r2SCAN gives Au3Cu (space group Pm-3m) (+1% uniaxial strain along [001]) a mean atomic volume of 16.2 Å^3/atom. When unstrained Au3Cu (Pm-3m) is measured, the volume is 17.07 Å³/atom (diffraction). vdW-DF-cx gives ordered ZnS₀.₅Se₀.₅ (space group Pmn2₁, #31) (+1.6% biaxial strain in the (010) plane, other dimensions held) a calculated energy band gap of 1.50 eV. r2SCAN predicts that AlInGa4P4As2 (space group Cm) (-1% biaxial strain in the (100) plane) has a calculated energy band gap of 1.65 eV. PBE predicts that TaNbN (space group Cm, #8) (+1.6% biaxial strain in the (001) plane, other dimensions held) has a DOS within ~0.2 eV of E_F of 0.402 states/eV per atom, an E_strain of 12.87 meV/atom and an average of the two in-plane principal stresses (tension taken as positive) of 9.048 GPa. PET-OMAD-S (machine-learned potential) predicts that delta2-MoN (+2% uniaxial strain along [1-100], other dimensions held) has an E_strain of 5.953 meV/atom and a uniaxial stress (+ tensile, − compressive) of 9.625 GPa. rev-vdW-DF2 gives Nb₃Pt₃SnGeSi₂ (space group Pm, #6) an E_f of -0.40 eV atom⁻¹. PBE predicts that HgIn (space group R3̄m, #166) has a mean atomic volume of 27.3 Å^3/atom. Experiment gives HgIn (R-3m) a volume of 24.12 Å³/atom (diffraction). MACE-MPA-0 (machine-learned potential) predicts that Mg₄TiSnO₈ (space group F4̄3m, #216) has a compression modulus of 145 GPa.